According to GW (G0W0 from PBE), Li2O in Fm-3m (+3.6% biaxial strain in the (001) plane) has a calculated VBM–CBM gap of 6.95 eV. In experiments on unstrained Li2O (Fm-3m), the band gap is 8.0 eV.
According to hybrid DFT (HSE06), O2-type LCO (-2.25% (0001) biaxial strain) has a calculated min. direct gap of 4.233 eV.
According to DFT (PBE), LaNaO6Ta2 in P4/mmm has a calculated VBM–CBM gap of 0.00 eV.
At the r²SCAN+rVV10 level, HfSeTe in P-6m2 shows a DOS near E_F (about ±0.2 eV) of 0.259 states/eV per atom.